Calculated properties

ordered Al0.25In0.75N (space group No. 38) was studied in TASK, where its harmonic mean of the directional hole effective masses equals 0.545 m_e.
NiRuCoSi6 (space group No. 156) was studied in PBEsol, where its density of states N(E) averaged over approximately E_F ± 0.2 eV equals 0.347 states/eV per atom.
PdRhAs (space group No. 129) was studied in PBEsol, where its density of states N(E) averaged over approximately E_F ± 0.2 eV equals 0.147 states/eV per atom, its Voigt–Reuss–Hill shear modulus equals 29.76 GPa, its isotropic Young's modulus in the Voigt–Reuss–Hill (VRH) scheme equals 84.68 GPa, its second-order elastic constant C11 equals 237.8 GPa, its second-order elastic constant C12 equals 146.0 GPa and its second-order elastic constant C13 equals 138.8 GPa.
H2Mn2O3 (space group No. 164) (on the lattice of H2Zn2O3) was studied in rev-vdW-DF2+SOC, where its calculated energy gap equals 0.00 eV.
Within GFN1-xTB (tight binding), ordered PbS0.2Se0.8 (space group No. 12) is found to have a Voigt–Reuss–Hill shear modulus of 48.65 GPa, an isotropic Young's modulus in the Voigt–Reuss–Hill (VRH) scheme of 125.7 GPa, a polycrystalline Poisson's ratio ν (Hill average) of 0.292, a longitudinal acoustic velocity (polycrystalline average) of 4.277 km s⁻¹, a transverse wave speed c_T in a polycrystalline solid of 2.318 km s⁻¹ and a θ_D^el of 262.0 K.
Ni2Mn (space group No. 62) (on the lattice of MnPd2) was studied in r2SCAN, where its density of states N(E) averaged over approximately E_F ± 0.4 eV equals 1.037 states/eV per atom, its spin polarisation of the electronic states near the Fermi level equals -30.64 % and its largest atomic spin magnetic moment equals 4.196 Bohr magnetons.
Within GAM, Ir2ZnAl (space group Pm-3m) is found to have a calculated energy gap of 0.00 eV.
MoV2SrO8 (space group No. 12) (-0.75% biaxial strain in the (010) plane) was studied in r2SCAN, where its longest center-to-vertex distance in the Mo coordination polyhedron equals 1.974 Å and its out-of-plane strain normal to (010) equals 0.724 %.
Within r2SCAN, magnesium metasilicate (space group No. 14) (+3% biaxial strain in the (100) plane, other dimensions held) is found to have an average electron effective mass of 0.44 m_e.
AlNiAg2Sc4 (space group No. 166) was studied in HSEsol+SOC, where its density of states N(E) averaged over approximately E_F ± 0.2 eV equals 0.592 states/eV per atom.
Within PBEsol, tantalum pentoxide (space group No. 12) (+3% shear strain between [001] and [010]) is found to have a median optical transition energy E_med of 7.034 eV, a strain energy of 1.042 meV atom⁻¹ and a shear stress of 0.618 GPa.
Hg2Cd2MgSe5 (space group No. 160) was studied in PET-OMat-S+D3(BJ) (machine-learned potential), where its second-order elastic constant C44 equals 12.08 GPa, its polycrystalline Poisson's ratio ν (Hill average) equals 0.369, its longitudinal acoustic velocity (polycrystalline average) equals 3.302 km s⁻¹, its transverse wave speed c_T in a polycrystalline solid equals 1.507 km s⁻¹ and its θ_D^el equals 165.6 K.
Within DD-RSH-CAM, platinum disulfide (space group No. 14) is found to have a calculated energy gap of 2.44 eV. Experiment gives PtS2 (P-3m1) a band gap of 0.95 eV.
Within r2SCAN, Mo2As3 (space group C2/m) (-0.8% biaxial strain in the (001) plane) is found to have a density of states N(E) averaged over approximately E_F ± 0.2 eV of 0.371 states/eV per atom, a strain energy of 1.704 meV atom⁻¹ and an avg. in-plane stress (+ = tension) of -2.069 GPa.
M'-type yttrium tantalate was studied in SevenNet-0+D3(BJ) (machine-learned potential), where its total energy with respect to the P21 structure equals -87.30 meV atom⁻¹.
Within HSE03, Hg2Cs2Te3 (space group No. 12) (+4.5% shear strain between [100] and [010]) is found to have a calculated lowest direct band-gap energy E_dir of 0.812 eV.
Within HSE06, AgCuZnSiTe4 (space group I-4) is found to have a calculated energy gap of 1.00 eV.
Within LAK, Ag6GeSO8 (space group I41/amd) (remark: doubtful: the gap is so narrow that the bands may be crossed or inverted) is found to have a calculated energy gap of 0.11 eV.
Hg2SiTe4 (space group I-42m) was studied in SG4 (remark: without LO-TO splitting), where its ω_max(Γ) equals 361 cm⁻¹.
Al5Te6 (space group C2/m) was studied in r2SCAN, where its K_0 equals 51 GPa.
Y3Co7Pt2 (space group R-3m) was studied in LDA (remark: doubtful: it includes the strain energy of another functional's geometry), where its E_f equals -0.34 eV atom⁻¹.
Within HSE06, La2STeH2 (space group No. 164) is found to have a calculated lowest direct band-gap energy E_dir of 2.517 eV and a harmonic mean of the directional hole effective masses of 0.643 m_e.
Al9NiRu2Cu4 (space group No. 99) was studied in PET-OMat-S (machine-learned potential), where its K_0 equals 128 GPa.
Cu2Al3 (space group P-3m1) (+0.8% biaxial strain in the (10-10) plane) was studied in r2SCAN, where its c-axis length equals 5.030 Å, its D_calc equals 4.710 g/cm3, its mean NN distance equals 2.471 Å, its smallest first-neighbour distance of copper equals 2.464 Å, its longest center-to-vertex distance in the Cu coordination polyhedron equals 2.884 Å and its out-of-plane strain normal to (10-10) equals -0.542 %. Experiment gives unstrained Cu2Al3 (P-3m1) a = 4.106, c = 5.094 Å (powder).
cubic perovskite rubidium cadmium fluoride was studied in SevenNet-0 (machine-learned potential), where its average volume per atom equals 18.3 Å³/atom.
Na2MnSnSe4 (space group I-4) was studied in PBEsol, where its reflectance R at λ = 589 nm equals 24.13 %, its refractive index n (λ = 589 nm) equals 2.837, its extinction coefficient at 589 nm equals 0.484, its refractive index n (λ = 193 nm) equals 1.850 and its extinction coefficient at 193 nm equals 1.706.
Within PBEsol+DMFT, Ni3Ag (space group Pmm2) is found to have a calculated energy gap of 0.00 eV.
Within PET-OMat-S (machine-learned potential), WSrF6 (space group No. 225) is found to have a lowest optical-branch frequency at the BZ center (negative for an imaginary mode) of 23.59 cm⁻¹.
In3AlGaPAs4 (space group C2) (-1.5% biaxial strain in the (100) plane) was studied in PBE0-1/3, where its calculated energy gap equals 2.21 eV.
Within r2SCAN, ordered W0.5Mo0.5O3 (space group No. 123) is found to have an average volume per atom of 13.7 Å³/atom.
Within r2SCAN, Ni2Pt2Ge3Si (space group No. 6) is found to have an average volume per atom of 14.6 Å³/atom.
CuPS3 (space group No. 136) (at 3 GPa) was studied in HSE06, where its relative change in volume ΔV/V_0 equals -10.17 %.